DFT results

We ran PBEsol+D3(BJ) on NaMg4LaSb4 (P2/m) and found that its theoretical energy gap is 0.5 eV.

When HfZrGe2O8 (Pmmm) ((001) in-plane biaxial strain of +2%) is calculated with r²SCAN0, the theoretical energy gap is 3.3 eV.

We ran r2SCAN meta-GGA on LiMg4As3 (P-6m2) and found that its theoretical energy gap is 0.2 eV.

When Y3Si2I (P-3m1) is calculated with DFT-LDA, the theoretical energy gap is 0.0 eV.

We ran DFT-LDA on Ti2S3Se (P3m1) (with the lattice vectors of Mo2S3Se) and found that its theoretical energy gap is 0.0 eV.

We ran r²SCAN+D3(BJ) on MgSnO2 (Imma) and found that its theoretical energy gap is 2.0 eV.

When Hf2VPtSi4 (Pm) (+2% axial strain along [100] at fixed cross-section) is calculated with r2SCAN meta-GGA, the theoretical energy gap is 0.0 eV.

When InGa3Al4N8 (Pm) is calculated with HSE06@PBE, the theoretical energy gap is 3.4 eV.

We ran LAK on Li2TaNbO6 (R3) and found that its theoretical energy gap is 4.1 eV.

We ran PBE0@PBE on MgCdZn2S4 (P3m1) (+1.5% axial strain in the [0001] direction) and found that its theoretical energy gap is 3.4 eV.

We ran PBE0@PBE on BaSrHfSnO6 (F-43m) and found that its theoretical energy gap is 6.6 eV.

We ran r2SCAN meta-GGA on Cs2LiYCl6 (P4/mmm) (ordered P4/mmm structure with 33% unlike-atom pairs) and found that its theoretical energy gap is 2.8 eV. In experiments on Cs2LiYCl6 (Fm-3m), the band gap is 7.5 eV (estimate from optical spectroscopy).